Computed values

| formula | space group | system | functional | result | expt. |
|---|---|---|---|---|---|
| Cs<sub>2</sub>Li<sub>2</sub>ZrSe<sub>4</sub> | C222, #21 | As dopant on a Se site, 1/16 substitution | B3LYP | calculated largest spacing between adjacent energy levels near the Fermi level 1.828 eV; calculated gap between the highest occupied and lowest unoccupied levels 1.742 eV; total spin moment m<sub>s</sub> of the cell 1 Bohr magnetons; largest on-site spin moment 0.444 Bohr magnetons | - |
| hexagonal LiO | - | - | PBEsol | calculated largest spacing between adjacent energy levels near the Fermi level 2.113 eV; calculated gap between the highest occupied and lowest unoccupied levels 2.113 eV | optical gap = 3.0 eV (powder, 295 K, UV/Vis diffuse reflectance) |